DFT results

[HSE06+D3] ordered Ga₀.₅Al₀.₅Se₀.₈₇₅S₀.₁₂₅ (P3m1, no. 156), +3% biaxial strain in the (0001) plane: volume = 26 Å³ per atom
[MS0] Cr₃Nb₂Ru (R3̄m, no. 166): volume = 14 Å³ per atom
[PET-OMAD-S (machine-learned potential)] Ga₄N₃P (R3m, no. 160), at 2 GPa: volume = 13 Å³ per atom
[PBEsol] cubic Cl₆K₂Sn, +2% biaxial strain in the (001) plane: volume = 28 Å³ per atom; vs measured: unstrained Cl6K2Sn (Fm-3m): volume = 27.45 Å³/atom (diffraction)
[r²SCAN+D3(BJ)] C₁₂H₈Br₂AgN₄ (P1̄, no. 2): volume = 12 Å³ per atom
[r2SCAN] O₈SnTi₃ (Immm, no. 71): volume = 11 Å³ per atom
[HSE06] ordered Mn₈Sn₀.₅Ge₀.₅ (C2/m, no. 12), +3.6% uniaxial strain along [010]: volume = 11 Å³ per atom
[SevenNet-0 (machine-learned potential)] V2Mo (P63/mmc): volume = 14 Å³ per atom
[rVV10] CsCl-type CoSi, spins ferromagnetic: volume = 11 Å³ per atom
[r2SCAN] CdPb₂S₄Sn (P4mm, no. 99), +0.5% biaxial strain in the (001) plane: volume = 25 Å³ per atom
[vdW-DF] Sb (C2/m, no. 12): volume = 36 Å³ per atom; vs measured: Sb (R-3m): volume = 29.99 Å³/atom (78 K, diffraction)
[PBEsol] La₃O₃Se (R3̄, no. 148): volume = 21 Å³ per atom
[r²SCAN+rVV10] CoITe (P2₁/m, no. 11): volume = 26 Å³ per atom
[SevenNet-l3i5 (machine-learned potential)] ordered K₀.₅Na₀.₅Sr₀.₅Ca₀.₅I₃ (R3, no. 146), +1% uniaxial strain along [11-20]: volume = 45 Å³ per atom
[r²SCAN+D3(BJ)] MoTe₂ (P2₁/m, no. 11), at 1 GPa: volume = 25 Å³ per atom; vs measured: MoTe2 (P63/mmc) at ambient pressure: volume = 24.96 Å³/atom (diffraction)
[r²SCAN+rVV10] Kr (Im3̄m, no. 229): volume = 44 Å³ per atom
[PBEsol] CrN₅Ti₂Zr₂ (Cm, no. 8), spins 120° spiral: volume = 10 Å³ per atom
[HISS] SnTi₂ (P6₃/mmc, no. 194), +3% uniaxial strain along [11-20]: volume = 18 Å³ per atom; vs measured: unstrained SnTi2 (P63/mmc): volume = 17.81 Å³/atom (diffraction)
[SevenNet-0 (machine-learned potential)] LaLiIn5 (P4/mmm): volume = 26 Å³ per atom
[SevenNet-l3i5 (machine-learned potential)] Mg3LaZr2 (P4/mmm): volume = 25 Å³ per atom
[PET-OMat-S (machine-learned potential)] Ti2Ni3 (Cmcm): volume = 13 Å³ per atom
[r2SCAN] Hf3Zr3PtSb2 (P-62m), -0.5% biaxial strain in the (11-20) plane: volume = 21 Å³ per atom
[r2SCAN] Ti2SiMoC4 (P3m1), -1% biaxial strain in the (0001) plane: volume = 12 Å³ per atom
[rSCAN] Ba4CaO5 (I4/m): volume = 20 Å³ per atom